Computed values

r2SCAN+D3(BJ) gives monoclinic Pt1 S4 Ti1 (No. 10) (remark: doubtful) a me* of 0.51 m_0.

MS2 gives triclinic H1 In1 O3 Se1 (No. 2) a theoretical minimum direct band gap of 2.668 eV.

PBEsol predicts that Ti2MnFe (Pm-3m) has an average DOS within approximately ±0.4 eV of the Fermi level of 0.808 states/eV per atom, a spin polarisation of the electronic states near the Fermi level of -25.36 %, a modulus of rigidity (Hill average) of 87.87 GPa, a Young's modulus E in the Hill approximation of 229.8 GPa, a largest on-site spin moment of 0.772 Bohr magnetons and a magnetocrystalline anisotropy per atom (positive favours an easy axis over an easy plane) of 0.000 meV/atom.

r2SCAN+rVV10 gives 1T-NbTe₂ a mean atomic volume of 27.2 Å³ per atom. When NbTe2 (C2/m) is measured, the volume is 26.20 Å³/atom (diffraction).

PBEsol gives monoclinic Co1 Fe2 Ni2 Pt2 (No. 12) an avg. NN distance at the Co site (12 neighbors) of 2.562 Å.

r2SCAN predicts that orthorhombic Nb1 Pd2 (No. 71) ((001)-plane biaxial strain: -1.2%) has an average DOS within approximately ±0.2 eV of the Fermi level of 0.583 states/eV per atom, a mean Fermi velocity ⟨vF⟩ of 5.834 10⁵ m/s, an elastic strain energy of 5.365 meV/atom and an average of the two in-plane principal stresses (tension taken as positive) of -4.659 GPa.

r2SCAN gives orthorhombic ordered Hf₀.₅Ti₀.₅NiSi (No. 38) ((001)-plane biaxial strain: +1.5%) a mean atomic volume of 14.6 Å³ per atom.

r2SCAN gives orthorhombic Co1 Mn1 Pt1 V1 (No. 47) (remark: doubtful; without LO-TO splitting) a top zone-centre optical mode of 269 cm-1.

PBEsol gives orthorhombic Cu2 Ge1 Se3 (No. 43) a mean atomic volume of 21.3 Å³ per atom. When Cu2 Ge1 Se3 (Cc) is measured, the volume is 21.48 Å³/atom (293 K, diffraction).

HSE06 gives wolframite-type MgWO₄ a me* of 2.21 m_0.

HSE06 gives hexagonal Al4 Hf5 (No. 193) an average DOS within approximately ±0.4 eV of the Fermi level of 0.602 states/eV per atom.

PET-OMat-S (machine-learned potential) predicts that rhombohedral Nb4 Rh6 Ta3 (No. 166) has an elastic tensor component C44 of 68.49 GPa, a Poisson's ratio νH in the Hill approximation of 0.323, a polycrystalline longitudinal sound velocity of 5.319 km s⁻¹, a polycrystalline transverse sound velocity of 2.722 km s⁻¹ and a Debye temperature from elastic wave velocities of 357.4 K.